Simulation summary

gallium(II) sulfide, free-standing 2D crystal / HSE06@PBE / E_vac − E_CBM 3.49 eV
NaKSe (No. 129) / DFT (PBEsol) / static dielectric constant ε_0 6.7
Ga3AlP2As2 (Pmm2), +2% uniaxial strain along [001] / DFT (PBE) / strain energy E_s 2.246 meV per atom / σ (uniaxial, tension positive) 1.715 GPa
AlY2ScO6 (No. 146) / DFT (PBE) / lowest zone-center optical phonon frequency (negative if imaginary) 151.9 cm^-1
VMnCuF6 (No. 102) / r2SCAN meta-GGA / crystal density 4.209 g cm⁻³ / nearest-neighbor distance averaged over all atoms 1.999 Å / a-axis lattice constant 4.791 Å / unit-cell edge length c 9.743 Å / ⟨d⟩ from the Cu site to its 6 NNs 2.172 Å
AlGaAs2 (No. 164) / DFT (PBEsol) / cell volume per atom 18.6 Å3/atom
face-centered cubic cobalt / r2SCAN meta-GGA / cell volume per atom 10.9 Å3/atom [lab value: volume 11.17 Å³/atom (diffraction)]
ZrFe2SrO6 (No. 123) / DFT (PBEsol) / electronic density of states near the Fermi level (within about 0.2 eV) 0.529 states/eV per atom / spin polarization ratio near the Fermi energy -63.99 % / largest local magnetic moment (spin contribution) 2.399 Bohr magnetons
α-titanium nitride bromide / LDA+U (remark: doubtful) / electron band mass 0.42 mₑ
GaAl2P2As (Cm), +3% biaxial strain in the (001) plane, other dimensions held / DFT (PBE) / strain energy E_s 21.24 meV per atom / average of the two in-plane principal stresses (tension taken as positive) 4.954 GPa
Sn3C2Ge (No. 156), biaxially strained by -3.6% in the (0001) plane / PET-MAD-S 1.6 (machine-learned potential) / cell volume per atom 18.7 Å3/atom
octalithium stannate (No. 148) / DFT (PBEsol) / cell volume per atom 8.8 Å3/atom [lab value: volume 8.77 Å³/atom (diffraction)]
Si11C (No. 6), biaxially strained by +0.5% in the (001) plane / DFT (PBE) / calculated band-gap energy 0.00 eV
In5P2As2Sb (No. 44) / DFT-LDA / cell volume per atom 27.6 Å3/atom
high quartz (silica), +1% [0001] uniaxial strain / r2SCAN meta-GGA / electron band mass 0.52 mₑ [lab value: SiO2 (amorphous): electron mass 0.5 m_e (film, tunnelling effective mass, thermally grown thin oxide, Fowler-Nordheim tunnelling)]
CuInSe2 (P-4m2), +3% uniaxial strain along [001] / r2SCAN meta-GGA / cell volume per atom 24.8 Å3/atom [lab value: unstrained CuInSe2 (I-42d): volume 24.30 Å³/atom (293 K, diffraction)]
niobium phosphide (No. 109) / r2SCAN meta-GGA / C44 108.7 GPa / ν_VRH 0.256 / speed of sound (longitudinal, polycrystalline) 7.334 km/s / aggregate shear-wave velocity V_S 4.202 km/s / elastic-constant Debye temperature T_D 552.3 K [lab value: C44 109 GPa (tetragonal non-centrosymmetric, single crystal, 77 K, ultrasound pulse-echo)]
NbTaN (No. 8), -0.8% [100] uniaxial strain / DFT (PBE) / electronic density of states near the Fermi level (within about 0.2 eV) 0.376 states/eV per atom / strain energy E_s 0.931 meV per atom / σ (uniaxial, tension positive) -2.691 GPa
SiGe2N4 (No. 11) / PET-MAD-S 1.6 (machine-learned potential) / formation energy per atom -0.56 eV per atom
ZnMgO2 (No. 31), -3% [010] uniaxial strain / DFT (PBE) / lowest zone-center optical phonon frequency (negative if imaginary) 109.4 cm^-1
AlInP2 (No. 115) / MACE-MPA-0 (machine-learned potential) / C44 52.15 GPa
Co5Ca2C4 (No. 69) / DFT (PBE) / cell volume per atom 10.8 Å3/atom
In2SeS, free-standing 2D crystal / HSE06 hybrid DFT / calculated band-gap energy 2.67 eV
ferroelectric lithium niobate / DFT (PBE) / cell volume per atom 10.9 Å3/atom [lab value: volume 10.61 Å³/atom (293 K, diffraction)]
AlRuLa2O6 (No. 148) / PET-OMat-S (machine-learned potential) / cell volume per atom 11.9 Å3/atom
PbZrBa2O6 (No. 225), biaxially strained by -0.75% in the (111) plane / r2SCAN meta-GGA / electron band mass 0.37 mₑ
Ti2SiCN2 (P3m1) / r2SCAN+rVV10 / electronic density of states near the Fermi level (within about 0.2 eV) 0.204 states/eV per atom
Sn6C5Ge (No. 146) / PET-MAD-S 1.6 (machine-learned potential) / lowest zone-center optical phonon frequency (negative if imaginary) 82.13 cm^-1
Ga8P7As (No. 146), +2% biaxial (0001) strain at constant perpendicular cell length / DFT (PBEsol) / nearest-neighbor distance averaged over all atoms 2.349 Å / minimum distance from P to its nearest neighbors 2.332 Å / maximum first-shell bond length around phosphorus 2.457 Å
WAlN2 (No. 166) / DFT (PBE) / electronic density of states near the Fermi level (within about 0.2 eV) 0.248 states/eV per atom / average band velocity magnitude at E_F 6.874 10⁵ m/s
Ta4MnS8 (P63/mmc), +1.2% biaxial strain in the (0001) plane / DFT (PBE) / largest local magnetic moment (spin contribution) 3.920 Bohr magnetons / strain energy E_s 3.855 meV per atom / average of the two in-plane principal stresses (tension taken as positive) 2.822 GPa [lab value: unstrained Mn0.25TaS2 (alloy): ordered moment 4.2 μB (for Mn, 4.2 K)]
ferruccite (sodium fluoroborate) (No. 63), biaxially strained by +1% in the (001) plane / DFT (PBE) / strain energy E_s -0.113 meV per atom / average of the two in-plane principal stresses (tension taken as positive) 0.483 GPa